Computed values

| Formula | Space group | Case | Functional | Remark | Result | measured |
|---|---|---|---|---|---|---|
| MoPt2Au2 | P-3m1 | [1-100] axis strained uniaxially by +2% | HISS | - | atomic volume 16.0 Å³ per atom | - |
| Y3Lu3Al2O2 | Fmmm | - | MACE-MPA-0 (machine-learned potential) | - | elastic Debye temperature θD 332.7 K | - |
| MnCo2CuN | P4/mmm | - | PBEsol+SOC | - | net spin moment 0.98 μB/atom | - |
| SrZnInCd2 | C2 | - | OFR2 | - | near-Fermi-level density of states (DOS, window half-width ≈ 0.4 eV) 0.459 states/eV per atom | - |
| SrTiIrGa | F-43m | - | vdW-DF3-opt1 | - | atomic volume 17.6 Å³ per atom | - |
| In3GaAs3Sb | Pm | [001] axis strained uniaxially by -1.5% | HISS+SOC | - | calculated VBM–CBM gap 0.27 eV | - |
| Ge6SiC | R3m | [0001] axis strained uniaxially by -0.5% | GFN1-xTB (tight binding) | - | calculated VBM–CBM gap 0.00 eV | - |
| Lu2Pt2Al | Immm | at the lattice parameters of Lu2Ni2Al | r2SCAN | - | lowest q = 0 optical phonon frequency ν_opt (minus sign if imaginary) 99.62 cm-1 | - |
| 4H-SiC | P63mc | at 7.5 GPa | Tersoff (force field) | - | atomic volume 10.0 Å³ per atom | SiC (R3m) at ambient pressure: volume 10.35 Å³/atom (diffraction) |
| YCuSnSeS2 | Cc | - | r2SCAN | - | formation enthalpy -1.19 eV per atom | - |
| CoCu5 | P4/mmm | [001] axis strained uniaxially by +2.25% | MEAM (force field) | without LO-TO splitting | highest optical phonon frequency at Γ 215 cm-1 | - |
| Be2SnSiP4 | I-4 | - | PET-OMat-S (machine-learned potential) | without LO-TO splitting | highest optical phonon frequency at Γ 602 cm-1 | - |
| CaPb4Se3S2 | Cm | - | PBEsol | - | atomic volume 26.8 Å³ per atom | - |
| In2AlAs3 | C2221 | - | optB86b-vdW | - | me* 0.03 m₀ | - |
| InGa2BAs4 | R3m | - | optB88-vdW | - | near-Fermi-level density of states (DOS, window half-width ≈ 0.2 eV) 0.037 states/eV per atom | - |
| Zn2GeSiAs4 | I-42m | - | PBEsol | without LO-TO splitting | highest optical phonon frequency at Γ 393 cm-1 | - |
| HgZn2S2Te | Imm2 | - | PBEsol | - | lowest q = 0 optical phonon frequency ν_opt (minus sign if imaginary) 27.99 cm-1; average lattice thermal conductivity at 300 K 1.848 W/(m·K); average lattice thermal conductivity of the isotopically pure crystal at 300 K 1.876 W/(m·K) | - |
| ordered Sr0.25Ca0.75S | Cmmm | - | PBEsol | without LO-TO splitting | highest optical phonon frequency at Γ 270 cm-1 | - |
| Sb2Ga2PAs3 | Pmm2 | - | LDA | - | lowest q = 0 optical phonon frequency ν_opt (minus sign if imaginary) -73.53 cm-1 | - |
| InGa2N2As | P3m1 | pressure: 15 GPa | PBEsol | - | near-Fermi-level density of states (DOS, window half-width ≈ 0.2 eV) 0.093 states/eV per atom | - |
| GdHAt2 | P63/mmc | - | rVV10 | - | lowest q = 0 optical phonon frequency ν_opt (minus sign if imaginary) 13.26 cm-1 | - |
| LuAl2N3 | Imm2 | - | PBEsol | - | bulk elastic modulus 169 GPa | - |
| TiPd2Cd | P4/mmm | - | vdW-DF-cx | - | formation enthalpy -0.57 eV per atom | - |
| Li3N | Pm-3m | - | DD-r2SCANH | - | calculated minimum direct band gap 3.155 eV | - |
| CdZnSeTe | I212121 | - | PBEsol | - | formation enthalpy -0.48 eV per atom | - |
| Sc3AlN4 | Pm-3m | at 15 GPa | PBE0 | - | calculated minimum direct band gap 1.998 eV | - |
| MgZn2O3 | I-4m2 | -0.75% (110) biaxial strain | r2SCAN | - | atomic volume 11.8 Å³ per atom | - |
| SiBr4 | I-42m | pressure: 1 GPa | vdW-DF2 | - | calculated minimum direct band gap 3.427 eV | - |
| Co2AlSi | Fm-3m | - | HSE06 | - | net spin moment 0.35 μB/atom | - |
| Zn4InGaO7 | P63/mmc | -3.6% (11-20) biaxial strain | SevenNet-0 (machine-learned potential) | - | atomic volume 11.9 Å³ per atom | - |
| MgAcSiBr | R-3m | - | vdW-DF2 | - | calculated VBM–CBM gap 0.96 eV | - |
| Y2Ag2Se3S | Cm | pressure: 4 GPa | r2SCAN | - | calculated minimum direct band gap 1.826 eV | - |